Calculated properties

Crystal	Space group	Case	Theory	Remark	Result	experiment
PbSi3C4	Cm	-	HSE06@PBE	-	computed band gap 2.4 eV	-
Li16Nb2N8O	R-3	ε_biax = +1.5% in the (11-20) plane	DFT (PBE)	-	lattice constant a 6.031 Å; lattice constant c 25.84 Å; density 2.632 g/cm³; mean distance to the nearest neighbour 2.017 Å; shortest distance from O to its first shell of neighbours 1.985 Å; longest distance from O to its first shell of neighbours 2.073 Å	unstrained Li16Nb2N8O (R-3): a = 5.984 Å (single crystal, single-crystal diffraction)
MnS2	Fd-3m	-	MACE-MPA-0 (machine-learned potential)	-	volume 19 Å³/atom	MnS2 (Pa-3): volume 18.76 Å³/atom (diffraction)
ordered WS0.5Se1.5	P-3m1	-	PBE+D3(BJ)	-	mean electron effective mass 0.51 m_e	-
ordered Cd0.5Hg0.5S0.5Te0.5	R3m	-	PET-OMat-S (machine-learned potential)	-	elastic constant C44 7.28 GPa; Poisson's ratio (Hill average) 0.375; longitudinal speed of sound in a polycrystal 2.881 km/s; transverse speed of sound in a polycrystal 1.287 km/s; elastic Debye temperature 136.7 K	-
InAlN2	Pmc21	-	DFT (PBE)	-	volume 13 Å³/atom	-
Sr3ZrTi2O9	P4/mmm	(110) in-plane biaxial strain of +2%, no out-of-plane cell relaxation	DFT (PBEsol)	-	computed band gap 1.6 eV	-
Mn3Fe3GaGe	P4mm	ε_biax = +1.5% in the (001) plane	DFT (PBEsol)	-	net magnetic moment 1.5 μB/atom	-
ScNbTe3	R-3	-	DFT (PBE)	-	density of states within about 0.2 eV of the Fermi level 0.644 states/eV per atom	-
ordered Sn0.5Ge0.5Sb2Te4	P1	-	DFT (PBE)	-	lattice constant a 6.255 Å; lattice constant b 7.502 Å; lattice constant c 11.77 Å; density 5.764 g/cm³; mean distance to the nearest neighbour 2.867 Å	-
wurtzite InSb	-	ε_biax = +1% in the (11-20) plane	revPBE+D3(BJ)	-	energy relative to the unstrained cell 1.586 meV/atom; mean in-plane stress, positive in tension 0.779 GPa	-
HgZnSe2	P3m1	-	DFT (r2SCAN)	-	volume 26 Å³/atom	-
SrCa2F6	P-3m1	-	DFT (r2SCAN)	-	elastic Debye temperature 450.7 K	-
Ta2WCN2	Pm	-	WC	doubtful: it includes the strain energy of another functional's geometry	formation energy -0.7 eV/atom	-
PtNi3Si4	Pm	-	DFT (PBE)	-	density of states within about 0.2 eV of the Fermi level 0.302 states/eV per atom	-
ordered Zr0.25Ti0.75NCl	Cmm2	-	PBE+D3(BJ)	doubtful	hole mass (harmonic mean over directions) 0.388 m_e	-